First-principles data

DFT-LDA predicts that orthorhombic ZrNiSi$_2$ (No. 31) (ε$_{biax}$ = +0.8% in the (001) plane) has a mean density of states in a window of roughly ±0.2 eV centred on E$_F$ of 0.268 states/eV per atom, a strain energy per atom of 1.734 meV/atom and a mean in-plane stress σ$_∥$ (positive = tensile) of 2.588 GPa. GGA-PBE predicts that Mo (Im-3m) (+2.4% uniaxial strain along [111], other dimensions held) has a mean density of states in a window of roughly ±0.2 eV centred on E$_F$ of 0.638 states/eV per atom, a Fermi-surface average of v$_F$ of 7.713 10⁵ m/s, a strain energy per atom of 11.07 meV/atom and a uniaxial stress σ (positive in tension) of 8.670 GPa. r²SCAN gives rhombohedral ScIn$_3$B$_3$ (No. 160) (ε$_{biax}$ = +4.5% in the (0001) plane) a mean density of states in a window of roughly ±0.2 eV centred on E$_F$ of 0.341 states/eV per atom. GGA-PBE gives rhombohedral silver indium oxide (No. 166) (P = 20 GPa) (remark: doubtful) a mean density of states in a window of roughly ±0.2 eV centred on E$_F$ of 0.083 states/eV per atom. LAK gives orthorhombic HfW$_2$Si$_6$ (No. 21) (remark: doubtful: the average over energy may be far from the value at the Fermi level itself, and can even change the other way) a mean density of states in a window of roughly ±0.2 eV centred on E$_F$ of 0.208 states/eV per atom. GGA-PBE gives Sr2TiTaO6 (P4/mmm) a mean density of states in a window of roughly ±0.2 eV centred on E$_F$ of 0.221 states/eV per atom. PBE+SOC gives δ-TaN (Fm-3m) a mean density of states in a window of roughly ±0.2 eV centred on E$_F$ of 0.407 states/eV per atom. LDA (VWN) gives half-Heusler NbCoSb (No. 216) a mean density of states in a window of roughly ±0.2 eV centred on E$_F$ of 1.459 states/eV per atom and a Fermi-surface average of v$_F$ of 2.045 10⁵ m/s. GGA-PBEsol gives cubic germanium(II) sulfide (No. 216) (P = 2 GPa) a mean density of states in a window of roughly ±0.2 eV centred on E$_F$ of 0.261 states/eV per atom, a Fermi-surface average of v$_F$ of 4.320 10⁵ m/s and an enthalpy difference with respect to the B1 phase of 457.8 meV/atom. GGA-PBE gives B1 carborundum (ε$_{biax}$ = +1% in the (001) plane) a mean density of states in a window of roughly ±0.2 eV centred on E$_F$ of 0.149 states/eV per atom, a strain energy per atom of 1.982 meV/atom and a mean in-plane stress σ$_∥$ (positive = tensile) of 3.819 GPa. GGA-PBEsol gives MgIn2GeO6 (P4/mmm) a mean density of states in a window of roughly ±0.2 eV centred on E$_F$ of 0.272 states/eV per atom. DFT-LDA predicts that CuAu-I-type MnPd (remark: not the ground state; doubtful) has a mean density of states in a window of roughly ±0.2 eV centred on E$_F$ of 0.543 states/eV per atom. DFT-LDA predicts that orthorhombic NiSn (No. 62) has a mean density of states in a window of roughly ±0.2 eV centred on E$_F$ of 0.285 states/eV per atom. GGA-PBEsol predicts that cubic strontium manganese trioxide (No. 221) (P = 4.5 GPa) has a mean density of states in a window of roughly ±0.2 eV centred on E$_F$ of 0.412 states/eV per atom, a spin polarization ratio near the Fermi energy of 98.90 %, a Voigt–Reuss–Hill shear modulus of 123.8 GPa, an isotropic Young's modulus in the Voigt–Reuss–Hill (VRH) scheme of 310.0 GPa, an elastic stiffness constant C$_{11}$ of 370.1 GPa and an elastic stiffness constant C$_{12}$ of 127.6 GPa. DFT-LDA predicts that NbCo2Al (P4/mmm) has a mean density of states in a window of roughly ±0.2 eV centred on E$_F$ of 0.752 states/eV per atom and a Fermi-surface average of v$_F$ of 3.747 10⁵ m/s. r²SCAN gives orthorhombic Ag$_5$CuSn$_2$ (No. 25) (uniaxial strain ∥ [100]: -1.5%) a mean density of states in a window of roughly ±0.2 eV centred on E$_F$ of 0.270 states/eV per atom, a strain energy per atom of 1.015 meV/atom and a uniaxial stress σ (positive in tension) of -1.137 GPa. r²SCAN gives ZrSi (Cmmm) a mean density of states in a window of roughly ±0.2 eV centred on E$_F$ of 0.413 states/eV per atom. LAK gives tetragonal tungsten triselenide (No. 129) (remark: doubtful) a mean density of states in a window of roughly ±0.2 eV centred on E$_F$ of 0.288 states/eV per atom. GGA-PBEsol gives hexagonal Na$_2$ZrWS$_4$ (No. 187) (+1.5% biaxial strain parallel to (11$\bar{2}$0), zero out-of-plane strain) a mean density of states in a window of roughly ±0.2 eV centred on E$_F$ of 0.698 states/eV per atom. r²SCAN gives rhombohedral SrHg$_4$S$_5$ (No. 166) a mean density of states in a window of roughly ±0.2 eV centred on E$_F$ of 0.228 states/eV per atom. GGA-PBEsol predicts that cubic YPb$_3$ (No. 221) (remark: doubtful) has a mean density of states in a window of roughly ±0.2 eV centred on E$_F$ of 0.532 states/eV per atom and a Fermi-surface average of v$_F$ of 6.126 10⁵ m/s. GGA-PBEsol gives monoclinic AlCu (No. 11) a mean density of states in a window of roughly ±0.2 eV centred on E$_F$ of 0.206 states/eV per atom. GGA-PBEsol gives cubic perovskite SrCoO3 (Pm-3m) (-3% biaxial strain in the (001) plane, other dimensions held) a mean density of states in a window of roughly ±0.2 eV centred on E$_F$ of 0.630 states/eV per atom, a spin polarization ratio near the Fermi energy of -75.83 %, a max. atomic spin moment m$_s$ of 1.795 Bohr magnetons, a strain energy per atom of 26.08 meV/atom and a mean in-plane stress σ$_∥$ (positive = tensile) of -13.83 GPa. When unstrained SrCoO3 (cubic perovskite, Pm-3m) is measured, the ordered moment is 2.1 μB (polycrystal, for Co, electrochemical synthesis). GGA-PBEsol predicts that TaNbRu2Co2 (Imm2) (-1.5% uniaxial strain along [010]) has a mean density of states in a window of roughly ±0.2 eV centred on E$_F$ of 1.339 states/eV per atom, a strain energy per atom of 2.986 meV/atom and a uniaxial stress σ (positive in tension) of -4.515 GPa. r²SCAN gives monoclinic Ti$_3$IrSi$_4$ (No. 6) (ε$_{biax}$ = +0.5% in the (001) plane) a mean density of states in a window of roughly ±0.2 eV centred on E$_F$ of 0.481 states/eV per atom, a strain energy per atom of 0.482 meV/atom and a mean in-plane stress σ$_∥$ (positive = tensile) of 1.279 GPa. GGA-PBE gives trigonal Ge$_2$V$_3$C$_3$Sn$_2$ (No. 156) a mean density of states in a window of roughly ±0.2 eV centred on E$_F$ of 0.725 states/eV per atom, a spin polarization ratio near the Fermi energy of 30.78 % and a max. atomic spin moment m$_s$ of 1.593 Bohr magnetons. PBE+D3 predicts that trigonal Ga$_3$PAsSb (No. 156) has a mean density of states in a window of roughly ±0.2 eV centred on E$_F$ of 0.033 states/eV per atom. RPBE gives double perovskite barium iron molybdenum oxide a mean density of states in a window of roughly ±0.2 eV centred on E$_F$ of 0.220 states/eV per atom, a spin polarization ratio near the Fermi energy of -100 % and a max. atomic spin moment m$_s$ of 3.585 Bohr magnetons. Experiment gives it an ordered moment of 4.1 μB (for Fe, give or take 0.1, at 10 K, by neutron diffraction, on a powder). LAK gives orthorhombic Ti$_2$PdAu (No. 25) a mean density of states in a window of roughly ±0.2 eV centred on E$_F$ of 1.030 states/eV per atom and a Fermi-surface average of v$_F$ of 2.775 10⁵ m/s. revPBE gives orthorhombic NiPb$_2$ (No. 58) (in the NiSb$_2$ lattice) a mean density of states in a window of roughly ±0.2 eV centred on E$_F$ of 0.560 states/eV per atom. SCAN predicts that monoclinic Sn$_4$SiGe$_3$ (No. 6) has a mean density of states in a window of roughly ±0.2 eV centred on E$_F$ of 0.095 states/eV per atom. r²SCAN gives monoclinic Ta$_2$TiVC$_4$ (No. 10) a mean density of states in a window of roughly ±0.2 eV centred on E$_F$ of 0.384 states/eV per atom.